{"compound": "Ni2In", "space_group": "Cmcm", "method": "rSCAN", "remark": "doubtful: it includes the strain energy of another functional's geometry", "ΔE relative to P63/mmc [meV per atom]": -19.29}
{"compound": "Co3Ni", "space_group": "P63/mmc", "method": "TPSS", "formation energy [eV per atom]": -0.03}
{"compound": "tetragonal Ni1 Pt5 Zn4", "space_group": "P4/mmm, #123", "method": "PBEsol", "magnetization M [μB/atom]": 0.10}
{"compound": "InAs", "space_group": "Pa-3", "method": "r2SCAN", "Hill-averaged shear modulus GH [GPa]": 31.25, "VRH Young's modulus [GPa]": 79.02, "elastic stiffness c11 [GPa]": 97.22, "elastic stiffness c12 [GPa]": 35.15, "elastic stiffness c44 [GPa]": 31.40, "ν_VRH": 0.264, "experiment": "InAs (F-43m): shear modulus 29.5 GPa (isotropic average of measured elastic constants), Young's modulus 74 GPa, Poisson's ratio 0.28 (polycrystal)"}
{"compound": "tetragonal Ag5 Li3", "space_group": "P4/mmm, #123", "system": "at a pressure of 6 GPa", "method": "r2SCAN", "volume [Å³ per atom]": 15.5}
{"compound": "tetragonal Au2 La1 Pb1 Zn1", "space_group": "P4/nmm, #129", "method": "PBEsol", "formation energy [eV per atom]": -0.48}
{"compound": "orthorhombic Cr2 O5 Sr2", "space_group": "Pmmm, #47", "system": "in the Sr₂Ti₂O₅ lattice", "method": "PBEsol", "magnetization M [μB/atom]": 0.58}
{"compound": "rhombohedral Cd7 S2 Se2 Te3", "space_group": "R3m, #160", "method": "PET-OMat-S+D3(BJ) (machine-learned potential)", "lowest zone-center optical phonon frequency (negative if imaginary) [cm-1]": 14.47}
{"compound": "trigonal As1 Cd6 Cs3 P5 Rb3", "space_group": "P31m, #157", "method": "HSE06", "ρ_calc [g/cm³]": 4.476, "mean nearest-neighbour (NN) spacing [Å]": 2.968, "lattice parameter along the a axis [Å]": 7.718, "c-axis lattice parameter [Å]": 11.21, "mean bond length between the Cs site and its 12 nearest neighbours [Å]": 3.881}
{"compound": "TaWMoS6", "space_group": "Cm", "method": "r²SCAN+D3(BJ)", "lattice parameter along the a axis [Å]": 12.23, "lattice constant b [Å]": 3.231, "c-axis lattice parameter [Å]": 9.604, "ρ_calc [g/cm³]": 6.606, "mean nearest-neighbour (NN) spacing [Å]": 2.412, "lattice angle β of the conventional cell [degrees]": 120.1}
{"compound": "FeNi4", "space_group": "I4/m", "method": "MACE-MPA-0 (machine-learned potential)", "remark": "without LO-TO splitting", "highest optical phonon frequency at Γ [cm-1]": 243}
{"compound": "YAg2Zn", "space_group": "C2/c", "method": "PET-OMat-S (machine-learned potential)", "formation energy [eV per atom]": -0.30}
{"compound": "tetragonal B2 Fe2 Mg1", "space_group": "I4/mmm, #139", "method": "PBEsol", "remark": "not the ground state", "ρ_calc [g/cm³]": 5.367, "mean nearest-neighbour (NN) spacing [Å]": 2.079, "lattice parameter along the a axis [Å]": 3.361, "c-axis lattice parameter [Å]": 8.633, "mean bond length between the Fe site and its 4 nearest neighbours [Å]": 2.089}
{"compound": "trigonal Al3 Mo2 Nb4", "space_group": "P3̄m1, #164", "method": "r2SCAN", "electronic density of states near the Fermi level (within about 0.2 eV) [states/eV per atom]": 0.752}
{"compound": "monoclinic Pt2 S6 Zr1", "space_group": "C2/m, #12", "method": "r²SCAN+D3(BJ)", "remark": "doubtful", "electron band mass [m₀]": 0.94}
{"compound": "triclinic C₁₄H₂₀MnN₂O₁₀", "space_group": "P1̄, #2", "method": "HSE06+D3(BJ)", "Hill-averaged shear modulus GH [GPa]": 7.32, "VRH Young's modulus [GPa]": 19.27, "maximum local spin moment [μB]": 4.473, "ν_VRH": 0.315}
{"compound": "Mo2CrMn", "space_group": "Fm-3m", "method": "MACE-MPA-0 (machine-learned potential)", "Hill-averaged shear modulus GH [GPa]": 111.2, "VRH Young's modulus [GPa]": 292.2, "elastic stiffness c11 [GPa]": 410.0, "elastic stiffness c12 [GPa]": 188.1, "elastic stiffness c44 [GPa]": 111.3, "ν_VRH": 0.314}
{"compound": "VCrO2", "space_group": "R-3m", "system": "spins 120° spiral", "method": "PBEsol", "mean nearest-neighbour (NN) spacing [Å]": 1.918}
{"compound": "MnAuAg", "space_group": "I4mm", "method": "LDA", "remark": "doubtful: it includes the strain energy of another functional's geometry", "formation energy [eV per atom]": 0.16}
{"compound": "hexagonal Ni7 Pb1", "space_group": "P6̄m2, #187", "method": "PBEsol", "formation energy [eV per atom]": 0.14}
{"compound": "antifluorite lithium oxide", "method": "MACE-MPA-0 (machine-learned potential)", "bulk elastic modulus [GPa]": 84, "experiment": "bulk modulus 82 GPa (300 K, from elastic constants by inelastic neutron scattering)"}
{"compound": "trigonal Bi4 Se7 Si1", "space_group": "P3̄m1, #164", "method": "r²SCAN+rVV10", "electron band mass [m₀]": 0.18}
{"compound": "BaTiO3", "space_group": "Amm2", "system": "+5.4% shear strain between [001] and [010]", "method": "PBEsol", "calculated VBM–CBM gap [eV]": 1.84, "experiment": "unstrained BaTiO3 (P4mm): band gap 3.25 eV"}
{"compound": "D022-MgAl₃", "space_group": "I4/mmm, #139", "method": "r2SCAN", "bulk elastic modulus [GPa]": 75}
{"compound": "tetragonal Al2 Mo1", "space_group": "I4/mmm, #139", "method": "r2SCAN", "electronic density of states near the Fermi level (within about 0.2 eV) [states/eV per atom]": 0.877, "avg. Fermi velocity vF [10⁵ m/s]": 3.206}
{"compound": "rhombohedral ordered BiInSe₁.₅Te₁.₅", "space_group": "R3m, #160", "method": "mBEEF", "electron band mass [m₀]": 0.28}
{"compound": "orthorhombic S2 Sc2 Te1", "space_group": "Immm, #71", "system": "(001)-plane biaxial strain: +3%", "method": "AM05", "volume [Å³ per atom]": 25.3}
{"compound": "rhombohedral Pt1 S6 Se2 Zr3", "space_group": "R3̄m, #166", "system": "+1.6% [0001] uniaxial strain, lateral dimensions fixed", "method": "GFN1-xTB (tight binding)", "calculated VBM–CBM gap [eV]": 0.00}
{"compound": "orthorhombic Hf2 Ni4 Si4 Zr1", "space_group": "Immm, #71", "system": "+2% [001] uniaxial strain", "method": "vdW-DF3-opt2", "electronic density of states near the Fermi level (within about 0.4 eV) [states/eV per atom]": 0.396}
{"compound": "hexagonal PuI₃ (plutonium triiodide)", "space_group": "P6₃/m, #176", "method": "HSE06", "maximum local spin moment [μB]": 5.023}
{"compound": "trigonal Mn1 S4 Se2 V2", "space_group": "P3m1, #156", "method": "rev-vdW-DF2", "ρ_calc [g/cm³]": 4.537, "mean nearest-neighbour (NN) spacing [Å]": 2.368, "lattice parameter along the a axis [Å]": 3.178, "c-axis lattice parameter [Å]": 18.54, "mean bond length between the Mn site and its 6 nearest neighbours [Å]": 2.397}
{"compound": "orthorhombic Cl1 Se1 Y1", "space_group": "Pmmn, #59", "method": "vdW-DF-C09", "formation energy [eV per atom]": -2.29}